Simulation summary

CrB-type VB, biaxially strained by +1.2% in the (100) plane
functional: r2SCAN+D3(BJ)
average volume per atom: 9 Å3/atom
lab value: unstrained VB (Cmcm): volume 9.43 Å³/atom (diffraction)

Mg₅S₃SeTe in Imm2
functional: r²SCAN
calculated VBM–CBM gap: 2.3 eV

MgY₂SiO₆ in R3̄
functional: PET-OMat-S (machine-learned potential)
wavenumber of the lowest-lying optical phonon at the Brillouin zone centre (negative if imaginary): 108.3 cm^-1

Hf₃In₂Al in P4/mmm
functional: HSE06
remark: without LO-TO splitting
highest optical phonon frequency at Γ: 293 cm^-1

BeInAlTeSe₃ in P1, at 3 GPa
functional: TASK
calculated VBM–CBM gap: 2.4 eV

ordered Be₂Si₀.₅Ge₀.₅ in R3̄m
functional: r²SCAN
density ρ: 3.011 g/cm^3
mean NN distance: 2.295 Å
unit-cell parameter a: 3.765 Å
cell length c: 18.43 Å
mean bond length between the Be site and its 4 nearest neighbours: 2.305 Å

Sr2Ca2SbBiO in I4mm, -1% uniaxial strain along [001]
functional: r²SCAN
remark: doubtful
ε_s: 18

MnZn₅ in Cmmm
functional: LDA+SOC
calculated VBM–CBM gap: 0.0 eV

SrCa₂SSe₂ in Immm, biaxially strained by -3.6% in the (001) plane
functional: QSGW
calculated VBM–CBM gap: 3.8 eV

Au₂AgPdIn₂ in C2
functional: MACE-MPA-0 (machine-learned potential)
remark: doubtful: the cells may differ in a second way, such as a distortion that only some of them made, so their differences needn't come from the stated change
bulk elastic modulus: 98 GPa

KNa2As in Fm-3m
functional: PBEsol
remark: without LO-TO splitting
highest optical phonon frequency at Γ: 161 cm^-1

HfZrCN in R3m
functional: r²SCAN
intrinsic resistivity at 300 K: 12 uOhm cm

FrLiHgS2 in I-4m2
functional: MS-B86bl
calculated VBM–CBM gap: 1.4 eV

CsRbGaInO₄ in P2/m
functional: r²SCAN
remark: doubtful
direction-averaged hole mass m_h (harmonic mean): 1.498 m_e

TeO₂ in C2/c
functional: r2SCAN+D3(BJ)
calculated minimum direct band gap: 4.040 eV
lab value: TeO2 (alpha-TeO2 (paratellurite), P41212): smallest direct gap 3.79 eV (powder, diffuse reflectance spectroscopy)

PbGe7 in R3
functional: r²SCAN
density ρ: 6.467 g/cm^3
mean NN distance: 2.501 Å
unit-cell parameter a: 10.27 Å
cell length c: 6.038 Å
mean bond length between the Pb site and its 4 nearest neighbours: 2.760 Å

Ti₃NbNi₂ in P4/mmm
functional: HSEsol
DOS within ~0.2 eV of E_F: 0.879 states/eV per atom

TaCr2Mn in F-43m, +1.2% biaxial strain in the (111) plane
functional: HSE06
calculated VBM–CBM gap: 0.0 eV

ZnY2O4 in Cmcm
functional: r²SCAN
average volume per atom: 13 Å3/atom

PbHg₂S₃ in Cc, lattice parameters set to CdHg₂S₃ values
functional: r²SCAN
remark: doubtful: a control may not isolate what it is meant to, or may not be quite as described
mean bond length between the Pb site and its 4 nearest neighbours: 2.851 Å

Cu₂SnCl₆ in R3
functional: PET-OMAD-S+D3(BJ) (machine-learned potential)
wavenumber of the lowest-lying optical phonon at the Brillouin zone centre (negative if imaginary): 63.51 cm^-1

IrNiSi₂ in Pmm2
functional: BLYP
DOS within ~0.2 eV of E_F: 0.316 states/eV per atom
mean Fermi speed: 5.161 10⁵ m/s

CaLa₂SnO in P4/mmm
functional: SevenNet-l3i5 (machine-learned potential)
bulk elastic modulus: 58 GPa

Lu₂H₂ClI₃ in P3m1
functional: rVV10
remark: doubtful
average electron effective mass: 0.81 m_e

TaS in P6₃/mmc
functional: RPA@r2SCAN
heat of formation: -0.9 eV atom⁻¹

Sc₂AsSe in Pmmn
functional: HSE06
calculated VBM–CBM gap: 0.0 eV

LaPd₂Si in R3̄m, lattice parameters set to LaPd₂Ga values
functional: PBEsol
calculated VBM–CBM gap: 0.0 eV

SnSSe in Cc
functional: HSE12s
calculated VBM–CBM gap: 2.6 eV
lab value: SnSSe (alloy, P-3m1): band gap 1.59 eV (nanostructure, diffuse reflectance)

Nb₈Ni₃Ru in C2/m
functional: PBEsol
bulk elastic modulus: 203 GPa

BiSbOS₂ in P4/nmm, biaxially strained by +1.5% in the (001) plane
functional: SevenNet-l3i5+D3(BJ) (machine-learned potential)
remark: without LO-TO splitting
highest optical phonon frequency at Γ: 495 cm^-1

Ag₄Mg₂InGa in P4/mmm
functional: HSE06
remark: without LO-TO splitting
highest optical phonon frequency at Γ: 227 cm^-1

Rb₃Cr₃Se₅S in Cm
functional: HSE06
density ρ: 4.776 g/cm^3
mean NN distance: 2.728 Å
unit-cell parameter a: 6.616 Å
lattice parameter b: 11.46 Å
cell length c: 8.007 Å
angle β between the conventional lattice vectors a and c: 106.0 °